* SnZn2Ru4Ge in P4/mmm, no. 123: HSE06 (remark: doubtful: it includes the strain energy of another functional's geometry) heat of formation -0.19 eV/atom
* Al3CoAg2 in P4/mmm, no. 123: HSE06 computed band-gap energy 0.00 eV
* gallium antimonide, +6.75% shear strain between [110] and [001]: PBEsol lowest zone-centre optic mode frequency (negative when imaginary) 211.5 cm^-1
* CuH4WNS4 in I-4, no. 82: HSE06+D3(BJ) computed lowest direct bandgap 2.860 eV, harmonic average of the effective mass of holes over crystal directions 1.496 m0
* CrTi2 in Cmcm, no. 63: r2SCAN lattice parameter a 3.068 angstrom, b lattice parameter 12.82 angstrom, c-axis length 4.593 angstrom, ρ 5.430 g/cm³, avg. NN distance rNN 2.455 angstrom, shortest Ti–neighbor distance in the first coordination shell 2.450 angstrom
* Al3Ti3Si2C4 in P-3m1, no. 164: r2SCAN atomic volume 11.9 Å^3/atom
* Mn4Co3Fe in Im-3m, no. 229: PBEsol heat of formation 0.05 eV/atom
* ZnTlAlSe3Te in P1: r2SCAN heat of formation -0.62 eV/atom
* tantalum arsenide in R3m, no. 160: LAK computed band-gap energy 0.00 eV
* Ag2BaF8 in I422, no. 97: r2SCAN computed band-gap energy 2.12 eV
* AlSb in F-43m, -2.4% biaxial strain in the (001) plane: PET-MAD-S 1.6 (machine-learned potential) (remark: without LO-TO splitting) maximum zone-center phonon frequency (no LO-TO splitting) 315 cm^-1 [measured: unstrained AlSb (F-43m): highest zone-centre phonon = 319 cm⁻¹ (infrared reststrahlen reflectivity)]
* In3AlZnCdO8 in R3m, no. 160: PBEsol atomic volume 12.4 Å^3/atom
* Al4PAs2Sb in I-42m, no. 121, +1% uniaxial strain along [100]: PBEsol (remark: without LO-TO splitting) maximum zone-center phonon frequency (no LO-TO splitting) 406 cm^-1
* Zr4CN in I-4m2, no. 119, on the lattice of Ti4CN: WC computed band-gap energy 0.00 eV
* Zn4Rh2GeSi in P-6m2, no. 187: r2SCAN lattice parameter a 4.082 angstrom, c-axis length 8.206 angstrom, ρ 7.966 g/cm³, avg. NN distance rNN 2.495 angstrom
* Ca3SiO in Imma, no. 74, -3.6% uniaxial strain along [010]: ωB97X computed lowest direct bandgap 3.759 eV [measured: unstrained Ca3SiO (Imma): band gap = 0.87 eV (powder, diffuse reflectance)]
* ZrAlN2 in I41/amd: PBEsol ρ(300 K) 19.7 μΩ cm
* ZrHfGe2O8 in I-4m2, no. 119, +1.6% biaxial strain in the (100) plane: PBEsol strain energy per atom 8.528 meV/atom, mean in-plane normal stress in the tension-positive convention 7.096 GPa
* ZnBi2SnO6 in R3: PBEsol static k value 34.4
* V6WMo in Amm2: MACE-MPA-0 (machine-learned potential) shear modulus (VRH average) 47.44 GPa, VRH Young's modulus 132.8 GPa, Hill-averaged Poisson ratio 0.400, longitudinal wave velocity of the polycrystalline aggregate 5.731 km/s, transverse wave speed cT in a polycrystalline solid 2.341 km/s, θD from elastic constants 327.0 K
* Ta2CrIr in P4/mmm, at 8 GPa: HSE06 lowest zone-centre optic mode frequency (negative when imaginary) 117.1 cm^-1
* CuF3 in C2/m, -1.6% biaxial strain in the (001) plane: rVV10 lowest zone-centre optic mode frequency (negative when imaginary) 150.8 cm^-1
* Ni3PdSi4 in Amm2, no. 38, -2% biaxial strain in the (100) plane: optPBE-vdW electronic DOS in a window of about ±0.2 eV centered on the Fermi energy 0.283 states/eV per atom, strain energy per atom 6.015 meV/atom, mean in-plane normal stress in the tension-positive convention -4.054 GPa
* Mg2CaNSb in P4/mmm, no. 123: HSE06 computed band-gap energy 0.68 eV